Calculated properties

YPdSi2 (R-3m), on the lattice of YPdGe2 by r²SCAN → electronic DOS in a window of about ±0.2 eV centered on the Fermi energy 0.348 states/eV per atom, mean Fermi velocity ⟨v_F⟩ 6.420 10⁵ m/s, direction-averaged ω_p 4.680 eV, intraband plasma energy for polarisation parallel to the basal plane 4.747 eV, ħω_p,c 4.542 eV, directionally averaged resistivity–mean free path product 15.64 10⁻¹⁶ Ω m²
D019 MoRh3 (P63/mmc) by GGA-PBEsol (remark: without LO-TO splitting) → top zone-centre optical mode 245 cm⁻¹
YTi2Mn3 (P4/mmm) by mBEEF (remark: doubtful: the cell isn't fully relaxed) → formation energy per atom -0.04 eV per atom
Sc3AlSi2 (Immm) by optPBE-vdW → electronic DOS in a window of about ±0.2 eV centered on the Fermi energy 0.612 states/eV per atom, shear modulus (VRH average) 60.52 GPa, E_Hill 148.5 GPa, Voigt-Reuss-Hill Poisson ratio ν_VRH 0.227, longitudinal wave speed c_L in a polycrystal 7.340 km/s, polycrystalline transverse sound velocity 4.362 km/s
TiNb5 (P-6m2) by HSE → volume per atom 18.0 Å3/atom
KInO2 (P63/mmc) by optPBE-vdW → c33 157.8 GPa, c44 36.63 GPa, Voigt-Reuss-Hill Poisson ratio ν_VRH 0.274, longitudinal wave speed c_L in a polycrystal 5.431 km/s, polycrystalline transverse sound velocity 3.029 km/s, Debye temperature (elastic) 406.5 K
Ba4SbI2Cl3 (Cm) by r²SCAN → calculated density 3.871 g/cm^3, average nearest-neighbor distance 3.247 Å, a 21.80 Å, b 4.899 Å, cell length c 9.115 Å, β angle of the conventional unit cell 114.6 degrees
CeCoGe3 (Fmm2) by LDA → volume per atom 17.1 Å3/atom [measured: CeCoGe3 (I4mm): volume = 18.34 Å³/atom (diffraction)]
Zr3NbGa2N2 (P3m1) by r2SCAN+SOC → formation energy per atom -1.14 eV per atom
K2Pt3Se4 (Fmmm) by PET-OMat-S (machine-learned potential) → bulk modulus B 19 GPa
Pb4SSe2Te (R3m) by HSE → a 4.386 Å, cell length c 42.99 Å, calculated density 7.972 g/cm^3, average nearest-neighbor distance 3.073 Å, minimum first-shell coordination distance d_min of S 3.014 Å, longest center-to-vertex distance in the S coordination polyhedron 3.017 Å
PdSnS2 (R-3m), on the lattice of PdSnSe2 by GGA-PBEsol → ρλ perpendicular to the c-axis 9.562 10⁻¹⁶ Ω m², c-axis resistivity–mean free path product 9.453 10⁻¹⁶ Ω m²
Ca2Au2PSb (P3m1), at 4 GPa by GGA-PBEsol → lowest ω_opt(Γ) (< 0 if imaginary) 59.98 cm⁻¹
Ta3Ti2CN4 (P-6m2) by GGA-PBEsol → calculated band gap 0.00 eV
NaLiCd3O4 (Cm) by r²SCAN (remark: without LO-TO splitting) → top zone-centre optical mode 538 cm⁻¹
Al3P2As (Imm2), -1.6% biaxial strain in the (001) plane by HSE → calculated direct band gap 2.252 eV
Li2Mg2InGaO6 (C2) by GGA-PBEsol → static dielectric constant κ 16.0
AlSiSe (R-3m), on the lattice of AlSiS by HSE → calculated direct band gap 2.800 eV
baddeleyite-type TiO2 (P21/c) by r²SCAN (remark: without LO-TO splitting) → top zone-centre optical mode 796 cm⁻¹ [measured: TiO2 (P42/mnm): highest zone-centre phonon = 828 cm⁻¹ (300 K, polarised Raman)]
Pt3Rh (Cmmm) by GGA-PBEsol → room-temperature resistivity 9.6 uOhm cm
LaPt3Ga4 (P4/mmm) by r²SCAN → formation energy per atom -0.89 eV per atom
Ti3GeO8 (P-4m2) by r²SCAN (remark: without LO-TO splitting) → top zone-centre optical mode 734 cm⁻¹
beta-CsSiH3 by PET-OMAD-S (machine-learned potential) → bulk modulus B 10 GPa
Co2HfGa (P4/mmm), -3% biaxial strain in the (001) plane by MACE-MPA-0 (machine-learned potential) → lowest ω_opt(Γ) (< 0 if imaginary) 105.5 cm⁻¹